Calculated properties

Calculations on Pt3CuGe6 (R-3m) (+2% uniaxial strain along [0001]) with r²SCAN yield a mean ε_trans of -0.657 %. With HSE, we obtain for LiNbOsSn (F-43m) a ΔH_f of -0.46 eV per atom. With r²SCAN, we obtain for HfScRu (Pmmm) a lattice parameter a of 4.569 Å, a unit-cell edge length b of 4.588 Å, a lattice constant c of 10.72 Å, a theoretical density of 9.589 g/cm^3, an average nearest-neighbor distance ⟨d_NN⟩ of 2.828 Å and a minimum first-shell coordination distance d_min of Sc of 2.753 Å. Calculations on YbLa2O4I (P4/mmm) with GGA-PBEsol yield a cell volume per atom of 18.8 Å^3/atom. With r²SCAN, we obtain for Hg2ZnTe3 (P-3m1) a ΔH_f of -0.10 eV per atom. Calculations on P4SO6 (P21/c) (at p = 1 GPa) with HSE06+D3(BJ) yield a min. optical phonon freq. at Γ (imag. as negative) of 50.99 cm^-1. Calculations on a two-dimensional structure of Sb4SSeTe4 (uniaxially strained by +1% along a shortest lattice vector) with r²SCAN (remark: doubtful) yield an EA of 4.15 eV. With GGA-PBEsol, we obtain for SbNbO4 (Cmc21) a cell volume per atom of 13.8 Å^3/atom. In the lab, SbNbO4 (Pna21) shows a volume of 13.47 Å³/atom (diffraction). With PET-OMat-S (machine-learned potential), we obtain for CaBeZn2S4 (I-42m) (remark: without LO-TO splitting) a highest-frequency Γ mode without LO–TO splitting of 507 cm^-1. With MS0, we obtain for HfAgSi2 (P4/nmm) a cell volume per atom of 16.4 Å^3/atom. Calculations on Ba2Mo2NO5 (P4/mmm) with HSE12s yield a cell volume per atom of 12.8 Å^3/atom. Calculations on Zr3AlC (Pm-3m) (-0.5% biaxial strain in the (001) plane) with LAK yield a D(E) averaged from about 0.2 eV below to about 0.2 eV above E_F of 0.402 states/eV per atom.